DFT results

tetragonal SrK2H2Br2 (P4/mmm) / GW (G₀W₀@PBE) / calculated band gap Eg: 5.50 eV
monoclinic In6AlAs7 (indium aluminum arsenide) (Cm) / r2SCAN / calculated band gap Eg: 0.37 eV
trigonal V2W2Se3Te5 (P3m1), in the unit cell of W2Mo2Se3Te5 / LDA / calculated band gap Eg: 0.00 eV
trigonal In4TeSe2S (P3m1) / PBE+D3(BJ) / calculated band gap Eg: 0.18 eV
LaPt5 (P6/mmm) / optB88-vdW / calculated band gap Eg: 0.00 eV [measured: band gap 0 eV (CaCu5 type, a metal, no gap)]
hexagonal MoTiS2Te2 (P-6m2) / r²SCAN+rVV10 / calculated band gap Eg: 0.00 eV
monoclinic Ta3Zr2NbN3 (tantalum zirconium niobium nitride) (Cm), (001) plane strained biaxially by +1.5%, remaining dimensions unchanged / PBEsol / calculated band gap Eg: 0.00 eV
tetragonal BaAl2Te4 (barium aluminum telluride) (I422) / HSE06@PBE / calculated band gap Eg: 2.02 eV
trigonal GeC (P3m1), -3% equibiaxial strain in (0001) / HSE06@PBE / calculated band gap Eg: 2.55 eV
trigonal HfGeSi2O8 (P3m1) / PBE0@PBE / calculated band gap Eg: 6.68 eV
Ca3Pb (Pm-3m), -0.8% uniaxial strain along [001] / PBE / calculated band gap Eg: 0.00 eV
rock-salt PbS, +3.6% shear deformation between [001] and [110] / GW (G₀W₀@PBE) / calculated band gap Eg: 0.54 eV [measured: unstrained PbS (cubic, Fm-3m): band gap 0.41 eV (298 K)]
monoclinic Ta2S5 (tantalum sulfide) (C2/m) / AM05 / calculated band gap Eg: 0.00 eV
α-LiH2N, -4.5% equibiaxial strain in (110) / HSE06@PBE / calculated band gap Eg: 5.02 eV
wurtzite BN, -1.2% equibiaxial strain in (0001) / GW (G₀W₀@PBE) / calculated band gap Eg: 6.64 eV [measured: unstrained BN (hexagonal layered, P63/mmc): band gap 6.08 eV (two-photon excitation spectroscopy)]
trigonal TiO2 (titanium oxide) (P3_121), uniaxial [0001] strain of +1% / WC / calculated band gap Eg: 3.41 eV [measured: TiO2 (TiO2(B)): band gap 3.0 eV (n-type)]
monoclinic LuNbO4 (lutetium niobium oxide) (P2/c), (001) plane strained biaxially by +1.5%, remaining dimensions unchanged / HSE06@PBE / calculated band gap Eg: 5.45 eV
orthorhombic Mg6SeTe5 (Cmmm) / HSE06 / calculated band gap Eg: 1.18 eV
rhombohedral Al2NP (R3m), +3.38% shear deformation between [0001] and [1-100] / r²SCAN+rVV10 / calculated band gap Eg: 0.00 eV
orthorhombic Hf2ZrTiO8 (hafnium zirconium titanium oxide) (Pmm2), P = 4.5 GPa / HSEsol / calculated band gap Eg: 4.31 eV
LiMg14Zr (Amm2) / r2SCAN / calculated band gap Eg: 0.00 eV
HfSnS4 (hafnium tin sulfide), freestanding sheet / HSE03 / calculated band gap Eg: 0.98 eV
cubic ZnCd3Se4 (zinc cadmium selenide) (P-43m) / HSE06 / calculated band gap Eg: 1.62 eV
cubic InS (indium sulfide) (Fm-3m) / SCAN / calculated band gap Eg: 0.00 eV [measured: InS (β, orthorhombic, Pnnm): band gap 2.07 eV (indirect)]